Simulation summary

When unstrained NaBF4 (orthorhombic, Cmcm) is measured, the refractive index is 1.3012 (at 589 nm, middle principal value). When ferruccite (sodium fluoroborate) (ε_biax = +2% in the (001) plane, all other strains zero) is calculated with DFT-PBE, the lowest ω_opt(Γ) (< 0 if imaginary) is 37.73 cm-1, the direction-averaged optical dielectric constant is 1.724 and the directionally averaged long-wavelength refractive index is 1.313.

When Al2NP [R3m] (biaxial ε∥ = +1.2%, (0001) plane) is calculated with DFT-PBEsol, the strain-induced change in total energy is 2.416 meV/atom and the mean biaxial stress (tension positive) is 2.298 GPa.

When HfSi2C3 [I-4m2] is calculated with PET-OMat-S (machine-learned potential), the cell volume per atom is 12.3 Å3/atom.

We ran PET-OMat-S (machine-learned potential) on Sn2Al [I4/mmm] and found that its lowest ω_opt(Γ) (< 0 if imaginary) is 43.80 cm-1.

We ran DFT-PBEsol on CuCoAl2 [I4/mmm] and found that its cell volume per atom is 12.1 Å3/atom.

We ran HSE06@PBE on a two-dimensional (2D) nanosheet of ordered MoSe0.5S1.5 and found that its computed direct band gap is 2.242 eV.

When Al3P2As [Imm2] (uniaxial strain ∥ [001]: -1%) is calculated with GFN1-xTB (tight binding), the strain-induced change in total energy is 0.408 meV/atom and the uniaxial stress σ (positive in tension) is -0.611 GPa.

We ran DFT-PBE on TiO2 (titanium dioxide) [P6222] (biaxial ε∥ = +1%, (10-10) plane) and found that its strain-induced change in total energy is 0.966 meV/atom and its mean biaxial stress (tension positive) is 0.875 GPa.

When InNi2BiSb2 [R3m] is calculated with PET-OMat-S (machine-learned potential), the ΔEf is -0.08 eV per atom.

We ran GFN1-xTB (tight binding) on AlB3P4 [P-43m] (uniaxial strain ∥ [111]: +3%) and found that its me* is 0.08 m_e.

We ran PBEsol+D3 on CdHgSTe [P3m1] (-0.5% uniaxial strain along [0001]) and found that its lowest ω_opt(Γ) (< 0 if imaginary) is 12.55 cm-1.

When Cs2O (caesium oxide) [R-3m] (uniaxial strain ∥ [1-100]: -1.5%) is calculated with DFT-PBE (remark: doubtful), the direction-averaged optical dielectric constant is 4.626 and the directionally averaged long-wavelength refractive index is 2.151.

When Ag2Ni3Sn2 [C2/m] (under uniaxial strain of +1.5% in the [010] direction, other dimensions fixed) is calculated with DFT-PBE, the avg. NN distance rNN is 2.604 Å, the d_min(Ag–first shell) is 2.668 Å and the maximum distance from Ag to its first-shell neighbors is 2.880 Å.

As measured, FePd3 (Pm-3m) has a bulk modulus of 183 GPa (atomically ordered cubic (Cu3Au type), high-pressure powder neutron diffraction). We ran EAM (force field) on L12 FePd3 and found that its B0 is 197 GPa.

When SnSi2O6 [C222] (under uniaxial strain of +3% in the [010] direction, other dimensions fixed) is calculated with PET-OMat-S (machine-learned potential), the strain-induced change in total energy is 4.250 meV/atom and the uniaxial stress σ (positive in tension) is 2.836 GPa.

When Ba4Sb3 [I-43d] (keeping the Ba4Bi3 lattice) is calculated with DFT (r2SCAN), the avg. NN distance rNN is 3.556 Å and the mean distance d_avg of the 8 nearest atoms from the Sb site is 3.697 Å.